- IrAlO4 (space group Cmmm): PBEsol density of states N(E) averaged over approximately E_F ± 0.4 eV 0.449 states/eV per atom, G_H 119.3 GPa, aggregate Young's modulus Y (VRH) 307.2 GPa, polycrystalline Poisson's ratio ν (Hill average) 0.287, polycrystalline longitudinal sound velocity 7.079 km/s, transverse wave speed c_T in a polycrystalline solid 3.867 km/s
- AlPt2MgBa (space group I-4m2), (100) slab, 4.3 Å film: LDA calculated bandgap 0.00 eV
- Co2NiAl (space group I-4m2), (100) surface, 5.4 Å film: PBEsol mean NN distance 2.410 Å, film thickness measured between the outermost atomic centers 3.709 Å, shortest nearest-neighbor distance 2.378 Å
- ZnAg4Mg2Ba (space group R-3m), neutral Mg on the Ba site (Mg_Ba), 32-atom cell, from the pure elements: r2SCAN defect formation enthalpy ΔH_f 1.59 eV
- Ga2PdRu (space group P4/mmm): PBEsol Debye temperature derived from elastic moduli 361.3 K
- SnZn2O4 (space group Cmmm), P replacing O (P_O) (3-fold site), 1 in 16: PBEsol calculated HOMO-LUMO energy gap ΔE_HL 0.000 eV
- CoSi4 (space group P3121), neutral Si vacancy (site 3 of 3), 30-atom cell: optPBE-vdW (remark: doubtful: the average over energy may be far from the value at the Fermi level itself, and can even change the other way) density of states N(E) averaged over approximately E_F ± 0.4 eV 0.294 states/eV per atom
- BaPbO3 (space group Imma): r2SCAN a 6.046 Å, b lattice parameter 8.537 Å, length of lattice vector c 6.118 Å; vs experimental value: a = 6.02, b = 6.063, c = 8.501 Å (orthorhombic distorted perovskite, ceramic, 300 K, Ibmm setting, X-ray powder diffraction, on the paper's own axes)
- Cu3Na2RbP2 (space group R-3m), neutral P vacancy (V_P), 32-atom cell: r2SCAN mean radial shift ⟨Δr⟩ of the defect's first neighbours (negative if inward) -0.002 Å, displacement d_max of the most displaced host atom 0.381 Å
- Sc3Rh (space group Pnma), (010) surface, 12.6 Å film: r2SCAN+SOC electron work function 2.98 eV
- Bi4Sb2Se9 (space group C2/m): N12 (remark: doubtful: it includes the strain energy of another functional's geometry) excess enthalpy over a mechanical mixture of P-3m1 Bi2Se3 and P-3m1 Sb2Se3 -3.404 meV atom⁻¹
- SnCdPbTe3 (space group P1), neutral Cd vacancy (V_Cd) (site 1 of 2), 36-atom cell, from the pure elements: MACE-MPA-0 (machine-learned potential) defect formation enthalpy ΔH_f 0.80 eV
- Pt8Zn3 (space group C2/m): r2SCAN formation energy -0.32 eV per atom
- Lu2Ba2O5 (space group P4/mmm): r2SCAN a 4.307 Å, length of lattice vector c 8.328 Å
- V2Nb2SrO11 (space group Cm), Ta replacing vanadium (Ta_V) (site 1 of 2), 1 in 4: PBEsol substitution energy -0.72 eV
- V3NbSe8 (space group Imm2): rVV10 net spin moment 0.30 Bohr magnetons per atom